Simulation summary

Formula, Space group, Case, Theory, Remark, Result, measured
tetragonal Ba2TiGeO6, #123, -, DFT-PBEsol, -, onset of strong absorption (10 per μm) 3.039 eV; reflectance at 589 nm 20.50 %; refractive index at 589 nm 2.655; extinction coefficient at 589 nm 0.000; refractive index at 193 nm 2.354; extinction coefficient at 193 nm 0.558, -
Fe2WCSn, P4/mmm, -1% biaxial strain in the (001) plane, DFT-PBEsol, -, "density of states within about 0.2 eV of the Fermi level 0.669 states/eV per atom; spin polarisation near the Fermi level -33.97 %; largest spin moment on one atom 1.724 μB; orbital moment of the most magnetic element 0.067 μB; energy relative to the unstrained cell 4.041 meV/atom; mean in-plane stress, positive in tension -5.155 GPa", -
Co2Pt2Cu3, C2/m, -, DFT-r2SCAN, -, formation energy -0.02 eV per atom, -
orthorhombic Na3PuO4, #69, +2.4% biaxial strain parallel to (001), PBE0, -, volume 13.6 Å³ per atom, "unstrained Na3PuO4 (Fmmm): volume 13.32 Å³/atom (298 K, diffraction)"
Sc2AuAl, P4/mmm, on the lattice of Sc2AuIn, DFT (LDA), -, theoretical band gap 0.00 eV, -
monoclinic Pd3Ni3Ge2Si2, #8, -, DFT-HSE06, doubtful: it includes the strain energy of another functional's geometry, formation energy -0.42 eV per atom, -
tetragonal SmGd2AlN, #123, -, DFT-PBEsol, -, density of states within about 0.2 eV of the Fermi level 1.958 states/eV per atom; spin polarisation near the Fermi level 73.50 %; largest spin moment on one atom 6.888 μB, -
trigonal HgMg2S2Se, #156, -, MACE-MPA-0 (machine-learned potential), -, volume 25.8 Å³ per atom, -
orthorhombic Ag2SbInSe4, #40, -, DFT-PBEsol, -, volume 28.5 Å³ per atom, -
rhombohedral MgLa2CrO6, #148, -, MACE-MPA-0 (machine-learned potential), -, volume 12.1 Å³ per atom, -
monoclinic ordered FeAl1.5Ga0.5, #5, -, PET-OMat-S (machine-learned potential), without LO-TO splitting, highest zone-center phonon 462 cm⁻¹, -
β-O, -, -1% biaxial strain parallel to (0001), DFT-r2SCAN, -, largest spin moment on one atom 0.653 μB, -